Simulation summary

When Sn3C (space group R-3m) is calculated with PET-OMat-S (machine-learned potential), the atomic volume is 23.8 Å³/atom. We ran PBEsol on CuGeAs2 (space group I-42d, tetragonal) and found that its atomic volume is 21.0 Å³/atom. We ran SCAN on B2NP (space group P3m1, trigonal) and found that its atomic volume is 8.7 Å³/atom. We ran PBEsol on MgZnSe2 (space group I-42d, tetragonal) and found that its atomic volume is 24.2 Å³/atom. We ran PBEsol on K4Li4Se3S (space group I4mm) and found that its atomic volume is 23.1 Å³/atom. We ran r2SCAN on RhTeS2 (space group C2/m, monoclinic) (+1.6% equibiaxial strain in (001)) and found that its atomic volume is 21.7 Å³/atom. We ran PET-OMat-S+D3(BJ) (machine-learned potential) on β-cristobalite SiO2 (space group I-42d, tetragonal) (uniaxial [100] strain of +2%) and found that its atomic volume is 15.0 Å³/atom. When unstrained SiO2 (P3121) is measured, the volume is 12.56 Å³/atom (diffraction). We ran PET-OMat-S (machine-learned potential) on CaBi (space group P63/mmc, hexagonal) (+1.6% equibiaxial strain in (0001)) and found that its atomic volume is 36.7 Å³/atom. When BaVNiSb2 (space group I-4m2, tetragonal) is calculated with SevenNet-0 (machine-learned potential), the atomic volume is 25.8 Å³/atom. When BeZn2SeTe2 (space group P3m1, trigonal) is calculated with PBEsol+D3, the atomic volume is 23.4 Å³/atom. We ran r2SCAN on CdSnAsSb (space group I212121, orthorhombic) and found that its atomic volume is 31.6 Å³/atom. We ran PET-OMAD-S (machine-learned potential) on CuIn2 (space group Fm-3m) and found that its atomic volume is 20.3 Å³/atom. We ran r2SCAN+SOC on NbPt (space group P4/mmm, tetragonal) and found that its atomic volume is 16.1 Å³/atom. When AlGa2PAs2 (space group I-4m2, tetragonal) (uniaxial [100] strain of +2%) is calculated with PBEsol, the atomic volume is 22.1 Å³/atom. We ran PET-OMat-S+D3(BJ) (machine-learned potential) on Sr2SSe (space group P4/mmm, tetragonal) (-0.75% equibiaxial strain in (110)) and found that its atomic volume is 28.1 Å³/atom. When NbZr2Zn3 (space group P4/mmm, tetragonal) is calculated with PBEsol, the atomic volume is 17.1 Å³/atom. We ran PET-OMAD-S (machine-learned potential) on MgCdSSe (space group P3m1, trigonal) (-1% equibiaxial strain in (0001)) and found that its atomic volume is 25.1 Å³/atom. We ran r2SCAN on Ca4Po3Te (space group Pm-3m, cubic) and found that its atomic volume is 34.3 Å³/atom. When hexagonal Li3Sb (space group P63/mmc) is calculated with r2SCAN, the atomic volume is 19.7 Å³/atom. Measurements on it find a volume of 19.88 Å³/atom (diffraction). When CsRbNa4Cu2S4 (space group Cmmm, orthorhombic) is calculated with r2SCAN, the atomic volume is 27.4 Å³/atom. When CoMo (space group Pm-3m, cubic) is calculated with SCAN (remark: not the ground state), the atomic volume is 13.4 Å³/atom. We ran PBEsol on CaCuPtSi2 (space group I-4m2, tetragonal) (+1.2% equibiaxial strain in (001)) and found that its atomic volume is 16.7 Å³/atom. We ran r2SCAN+rVV10 on HgZn3Te4 (space group R3m, rhombohedral) and found that its atomic volume is 29.7 Å³/atom. We ran SevenNet-l3i5 (machine-learned potential) on CaTl2Br4 (space group C2/m, monoclinic) and found that its atomic volume is 36.0 Å³/atom.